Calculated properties

[DFT (PBEsol)] AlB2-type YB2 [P6/mmm]: e-ph resistivity at room temperature (I ∥ ab) = 12.15 uOhm cm, e-ph resistivity at room temperature (I ∥ c) = 14.91 uOhm cm, electron-phonon coupling constant λ = 0.380, conduction-electron mean free path at room temperature = 10.03 nm [observed: resistivity = 39 μΩ cm (single crystal, in the basal plane, 293 K), resistivity = 39 μΩ cm (300 K)]